Computed values

When Sn2Si3GeSe12 in P1 is calculated with DFT-HSE06, the cell volume per atom is 28.7 Å³ per atom.
When the (10-10) surface plane of Mn2 O6 Ti1 in P-31m (16.5 Å thick film) is calculated with r2SCAN+rVV10 (remark: not the ground state; doubtful: it includes the strain energy of another functional's geometry), the specific surface energy is 2.30 J/m^2.
When the (11-20) surface of HgZn2Se2Te in P3m1 (4.2 Å film) is calculated with HISS, the calculated smallest valence-to-conduction band gap at the same k-point is 3.004 eV.
We ran DFT-r2SCAN on the (11-20) surface plane of Bi1 Cl6 Co1 Tl1 in P312 (10.0 Å thick film) (remark: doubtful: the cell isn't fully relaxed) and found that its ionization energy is 6.23 eV.
We ran HSE03 on the (010) surface of Rb4IrO4 in C2/m (9.7 Å film) and found that its max. atomic spin moment m_s is 1.423 Bohr magnetons.
We ran DFT (LDA) on the (110) surface plane of Au1 Ta1 in P4/mmm (12.2 Å thick film) and found that its density of states within about 0.2 eV of the Fermi energy is 0.908 states/eV per atom.
We ran DFT-r2SCAN on rhenium incorporated on the tin sublattice in Sb2 Sn1 Te4 in R-3m (1-in-4 replacement) and found that its total magnetic moment per cell is 1 Bohr magnetons and its max. atomic spin moment m_s is 0.721 Bohr magnetons.
When the (11-20) surface plane of Cd2 Mg1 S1 Te2 in P3m1 (11.0 Å thick film) is calculated with DFT (LDA) (remark: doubtful: it includes the strain energy of another functional's geometry), the specific surface energy is 0.38 J/m^2.
We ran DFT-r2SCAN on molybdenum incorporated on the titanium sublattice (5-fold site) in N3 Ti4 in Cmmm (1-in-16 replacement) and found that its density of states within about 0.4 eV of the Fermi energy is 0.482 states/eV per atom.
When Hf8Ni4AsP3 in Cm is calculated with MACE-MPA-0 (machine-learned potential), the ΔH_f is -0.94 eV atom⁻¹.
As measured, bulk O1 Pb1 (P4/nmm) has a smallest direct gap of 2.84 eV (300 K, optical absorption). We ran DFT (LDA) on a 2D form of O1 Pb1 in P63mc (layer count 4) and found that its calculated smallest valence-to-conduction band gap at the same k-point is 1.726 eV.
We ran DFT-r2SCAN on Ba1 Cr1 F8 Sn2 in P-1 and found that its max. atomic spin moment m_s is 3.144 Bohr magnetons.
When S substituting for Sb in Th3Sb4 in I-43d (1 in 16) is calculated with DFT-r2SCAN, the calculated widest band gap in the vicinity of the Fermi level is 0.222 eV and the calculated energy of the lowest unoccupied state relative to the highest occupied state is 0.000 eV.
We ran DFT (LDA) on the neutral aluminum vacancy (site 1 of 2) in Al2 As7 Ga1 In4 in P1 (28-atom simulation cell, with respect to the elemental phases) (remark: doubtful: it includes the strain energy of another functional's geometry) and found that its ΔE_f is 3.81 eV.
When the (110) surface plane of Ag1 In1 Zr2 in P4/mmm (6.6 Å thick film) is calculated with HISS, the calculated E_gap is 0.00 eV.
We ran BEEF-vdW on the (11-20) surface of Ni2AuSn4 in R-3m (8.4 Å film) and found that its calculated E_gap is 0.00 eV.
We ran BLYP on Ga1 Mg2 Y3 in C2/m and found that its density of states within about 0.4 eV of the Fermi energy is 0.884 states/eV per atom.
We ran DFT-r2SCAN on silicon incorporated on the gallium sublattice (site 3 of 6) in Ga6 P5 Sb1 in P3m1 (1-in-18 replacement) and found that its energy of substitution is 1.58 eV.
When the (001) surface of TaAl in I41/amd (10.7 Å film) is calculated with HSE03, the density of states within about 0.2 eV of the Fermi energy is 0.458 states/eV per atom.
When the (110) surface of RuFeIr4 in Pmmm (8.7 Å film) is calculated with TASK, the magnetization M is 0.47 μB/atom.
When magnesium incorporated on the indium sublattice (site 2 of 2) in In2 N3 Sc1 in Cc (1-in-12 replacement) is calculated with DFT-PBEsol (remark: doubtful), the total magnetic moment per cell is 0.191 Bohr magnetons and the max. atomic spin moment m_s is 0.033 Bohr magnetons.
We ran DFT (LDA) on the (100) surface of Cd4ZnTe5 in I-4 (10.1 Å film) (remark: doubtful: it includes the strain energy of another functional's geometry) and found that its specific surface energy is 0.59 J/m^2.
When Ag3 Al8 Ir2 Ni2 Pt1 in Amm2 is calculated with vdW-DF2, the density of states within about 0.4 eV of the Fermi energy is 0.303 states/eV per atom.
When Zr3In2Al in P4/mmm is calculated with HISS, the calculated E_gap is 0.00 eV.